HfPtSe4 [P2/m], +2.4% biaxial strain in the (100) plane, other dimensions held / rev-vdW-DF2 (remark: doubtful: the gap is so narrow that the bands may be crossed or inverted) / computed VBM–CBM gap: 0.1 eV
TlCuO [Cmcm], lattice fixed to that of CsCuO / LDA / computed VBM–CBM gap: 0.7 eV
MoVS$_{3}$Se [P3m1] / vdW-DF2 / computed VBM–CBM gap: 0.0 eV
Rb3Sb [Fm-3m], at 2 GPa / GW (G0W0 from PBE) / computed VBM–CBM gap: 2.2 eV [measured: Rb3Sb (cubic, Li3Bi type, Fm-3m): band gap 1.0 eV (p-type)]
CuAu-I ordered In$_{0.5}$Ga$_{0.5}$As / HSE06 / computed VBM–CBM gap: 0.7 eV [measured: In0.5Ga0.5As (alloy): band gap 0.8 eV (polycrystal, 100 K, direct, n = 5e16 to 2.5e18 cm-3, photoconductivity)]
Ba$_{2}$SrTi$_{3}$O$_{9}$ [Cmmm], biaxial ε$_{∥}$ = +1.5%, (001) plane / GGA-PBEsol / computed VBM–CBM gap: 1.7 eV
Mg2AsI [R3m], +1.5% biaxial strain in the (0001) plane / HSE06@PBE / computed VBM–CBM gap: 1.5 eV
Ti$_{2}$Ni$_{2}$InP [R3m] / HSEsol / computed VBM–CBM gap: 0.4 eV
Al$_{3}$BAs$_{4}$ [Cm] / GGA-PBEsol / computed VBM–CBM gap: 0.4 eV
BAs [P-6m2] / HSE06@PBE / computed VBM–CBM gap: 0.9 eV [measured: BAs (zincblende, F-43m): band gap 1.83 eV (single crystal, UV-Vis transmission)]
ordered Sn$_{0.5}$Si$_{0.5}$O$_{2}$ [Pnc2] / GGA-PBEsol / computed VBM–CBM gap: 2.0 eV
V$_{3}$Te$_{4}$ [C2/m], lattice fixed to that of V$_{3}$Se$_{4}$ / GGA-PBEsol / computed VBM–CBM gap: 0.0 eV